LAK run on C14 ZrAl2 (P63/mmc) finished: volume = 17.9 Å³/atom
MS2 run on rock-salt NiO finished: lattice constant a = 4.162 Å [experimental value: a = 4.168 Å (face-centred cubic)]
MS2 run on lawrencite (FeCl2) (remark: in its own antiferromagnetic order) finished: magnetization M = 0.00 μB per atom [experimental value: saturation moment per atom = 1.467 μB (single crystal, in a saturating field, 4.2 K, saturation magnetisation above the metamagnetic transition)]
revPBE run on AlB2-type NbB2 (No. 191) finished: lattice constant a = 3.121 Å, unit-cell edge length c = 3.337 Å [experimental value: a = 3.1, c = 3.264 Å (C32, Nb-rich)]
MS2 run on antifluorite Mg2Ge finished: longitudinal sound velocity = 6.14 km/s, transverse acoustic velocity = 3.87 km/s, Debye temperature (Θ_D) = 457 K [experimental value: Debye temperature = 363 K (300 K)]
BEEF-vdW, with its ensemble's spread run on B31 NiSi finished: ΔH_f = -0.45 eV atom⁻¹ [experimental value: formation enthalpy = -85.3 kJ/mol (298 K)]
r²SCAN run on filled skutterudite CaFe4Sb12 finished: ΔH_f = -0.08 eV atom⁻¹
HSE06+D3 run on goslarite (ZnSO4·7H2O) finished: lattice constant a = 6.673 Å, cell length b = 11.798 Å, unit-cell edge length c = 11.937 Å
LDA run on CaGa2O4 (No. 33) finished: static k value = 12.7 [experimental value: CaGa2O4 (phase not stated): static permittivity = 10.6 (ceramic, microwave frequency, sintered at 1275 C)]
r²SCAN run on tetragonal KO2 (I4/mmm) finished: energy of cohesion = 3.12 eV atom⁻¹
revTPSS run on ZrSeS (P3m1) finished: ΔH_f = -1.50 eV atom⁻¹
B3LYP run on Th3P4-type Zr3N4 finished: theoretical E_gap = 2.16 eV [experimental value: band gap = 1.6 eV (cubic Th3P4 type, direct; spectroscopy combined with theory, soft X-ray spectroscopy)]